DFT results

According to DFT (PBEsol), orthorhombic Li6Cl5I (space group Cmmm, orthorhombic) has a density of 2.627 g/cm³, a mean distance to the nearest neighbour of 2.520 Å, a lattice constant a of 5.295 Å, a lattice constant b of 15.63 Å, a lattice constant c of 5.282 Å and a mean distance from the Li site to its 6 nearest neighbours of 2.633 Å.

At the AM05 level, PbTiGe2 (space group Pmm2) (on the lattice of PbSiGe2) shows a density of states within about 0.2 eV of the Fermi level of 0.594 states/eV per atom and a mean Fermi velocity of 2.537 10⁵ m/s.

According to rigid-ion Morse (force field), tetragonal Sr2TiSnO6 (space group P4/mmm, tetragonal) (pressure: 3 GPa) has a volume of 12.5 Å³ per atom.

At the DFT-LDA level, tetragonal Ca3Fe2O6 (space group I4/mmm, tetragonal) (same cell size and shape as Sr3Fe2O6) shows a mean distance to the nearest neighbour of 2.045 Å and a mean distance from the Ca site to its first shell of neighbours of 2.605 Å.

According to DFT (PBEsol), α-quartz SiO2 (space group P3221) (+2.25% uniaxial strain along [0001]) (remark: without LO-TO splitting) has a top optical phonon of 1147 cm⁻¹. Experimentally, unstrained SiO2 (P3221) has a highest zone-centre phonon of 1157 cm⁻¹ (1.5 K, infrared reflectivity fit).

At the PBE+D3(BJ) level, rhombohedral BiSbSeTe2 (space group R3m, rhombohedral) (pressure: 1.5 GPa) shows a volume of 29.7 Å³ per atom.

According to DFT (PBEsol), tetragonal W4Ta3 (space group I4mm, tetragonal) has an energy of formation of 0.29 eV per atom.

According to MACE-MPA-0+D3(BJ) (machine-learned potential), monoclinic In2GaAlS6 (space group Cm, monoclinic) has a shear modulus (Hill average) of 27.62 GPa, a Young's modulus (Hill average) of 72.65 GPa, a Poisson's ratio (Hill average) of 0.315, a longitudinal speed of sound in a polycrystal of 4.976 km/s, a transverse speed of sound in a polycrystal of 2.584 km/s and an elastic Debye temperature of 313.0 K.

According to MACE-MPA-0 (machine-learned potential), cubic K3MoF6 (space group Fm-3m, cubic) (pressure: 10 GPa) has a volume of 16.2 Å³ per atom.

At the vdW-DF level, C15 NaPt2 (space group Fd-3m, cubic) shows a calculated band gap of 0.00 eV.

According to HSE06 hybrid DFT, a nanosheet of Sn3S2Se4 (biaxial strain ε_∥ = +0.8%) (remark: doubtful) has an electron affinity of 4.96 eV.

According to PBE+D3(BJ), tetragonal LuOI (space group P4/nmm, tetragonal) (+2% isotropic strain within the (001) plane) has a lowest optical phonon at the zone centre (negative if imaginary) of 45.08 cm⁻¹, a mean electronic relative permittivity of 5.056, a long-wavelength refractive index (mean over directions) of 2.248 and a birefringence (extraordinary less ordinary index) of -0.219.

According to DFT (PBE), tetragonal PbZrO3 (space group I4/m, tetragonal) has a mean electron mass of 0.42 electron masses.

According to r2SCAN meta-GGA, BaScIr6Si4 (space group P6/mmm) (remark: doubtful) has a density of states within about 0.4 eV of the Fermi level of 0.314 states/eV per atom.

At the DFT (PBEsol) level, TiNbSi4 (space group F222) (-1.6% uniaxial strain along [100]) shows a longest distance from Si to its first shell of neighbours of 3.238 Å and a mean transverse strain of 0.248 %.

According to DFT (PBE), cubic LuIn3 (space group Pm-3m, cubic) (remark: doubtful) has a density of states within about 0.2 eV of the Fermi level of 0.415 states/eV per atom.